PBEsol gives BeZnTe2 (Pmn21) a static dielectric constant of 10.
PBEsol gives Ga<sub>3</sub>AlIn<sub>2</sub>P<sub>4</sub>As<sub>2</sub> (C2) (remark: doubtful) a static dielectric constant of 14.
PBEsol gives Ac<sub>4</sub>O<sub>4</sub>BrCl<sub>3</sub> (I4mm) a static dielectric constant of 14.
PBEsol gives antifluorite K<sub>2</sub>Po a static dielectric constant of 7.
PBEsol predicts that GaInAg<sub>2</sub>GeO<sub>6</sub> (C2) (remark: doubtful) has a static dielectric constant of 9.
Experiment gives ZrBaO3 (cubic perovskite, Pm-3m) a static permittivity of 36 (ceramic, 300 K, dielectric spectroscopy). PBEsol gives ZrBaO<sub>3</sub> (Imma) a static dielectric constant of 54.
PBEsol predicts that Hg<sub>2</sub>Cd<sub>3</sub>ZnS<sub>6</sub> (P1) (remark: doubtful) has a static dielectric constant of 12.
PBEsol gives SnSeO<sub>5</sub> (C2/c) a static dielectric constant of 9.
PBEsol gives MgKSbBr<sub>6</sub> (P312) a static dielectric constant of 9.
PBEsol predicts that BaSr2CaSb2O (I4mm) (remark: doubtful) has a static dielectric constant of 20.
PBEsol gives HfZr7N8O4 (Imm2) (remark: doubtful: it relaxed to a cell whose proportions differ from the given one's by over 8%) a static dielectric constant of 15.
PBEsol gives AuCaBaO<sub>2</sub>Cl (P2/m) a static dielectric constant of 11.